Calculated properties

Crystal; Symmetry; Theory; Remark; Mean atomic volume [Å³/atom]; experiment
L10 CuNi; -; CHGNet 0.3.0 (machine-learned potential); -; 11.2; -
Cu3Au-type MnNi3; -; GGA-PBEsol; -; 10.8; volume 11.60 Å³/atom (diffraction)
zinc-blende InAs; F-43m; r²SCAN; -; 28.5; volume 27.79 Å³/atom (diffraction)
YGaO3; R32; r²SCAN; -; 12.0; -
AlB2-type ZrB2; P6/mmm; GGA-PBEsol; -; 10.1; volume 10.18 Å³/atom (diffraction)
In2S3; R-3c; WC; -; 22.4; volume 21.83 Å³/atom (diffraction)
SiGeO4; P63; rigid-ion Morse (force field); doubtful; 18.9; -
KNa3Se2; P-4m2; SevenNet-l3i5+D3(BJ) (machine-learned potential); -; 28.1; -
Lu2Se3; Immm; GGA-PBEsol; -; 26.4; -
α-alane (AlH3); -; PET-OMAD-S+D3(BJ) (machine-learned potential); -; 7.6; AlH3 (Pnnm): volume 9.52 Å³/atom (293 K, diffraction)
ZrCo6Si6; P6/mmm; DFT-LDA; -; 11.4; -
SnSSe; Pm; r2SCAN+D3(BJ); -; 24.7; -
24H-CdI2; P3m1; optB88-vdW; -; 37.6; volume 35.47 Å³/atom (diffraction)
NaLaZr2O6; Imm2; SevenNet-0 (machine-learned potential); -; 13.9; -
SnGe3Se4; Pm-3m; optB88-vdW; -; 25.1; -
ZrSi2N4; P21/m; GGA-PBE; -; 12.6; -
LiNiO2; C2/m; PET-OMat-S (machine-learned potential); -; 8.6; -
La4CrWO12; Amm2; PET-MAD-S 1.6 (machine-learned potential); -; 16.1; -
SnS2; Fd-3m; GGA-PBE; -; 24.4; -
AgCu2Sn2; C2/m; GGA-PBEsol; -; 17.7; -
In6AlGaSe8; P-42m; PW91; -; 28.3; -
VCrB4; Immm; MACE-MPA-0 (machine-learned potential); -; 7.6; -
BaSrSnTiO6; F-43m; SevenNet-0+D3(BJ) (machine-learned potential); -; 13.2; -
Hf2TaNb2C5; C2/m; rev-vdW-DF2; -; 11.5; -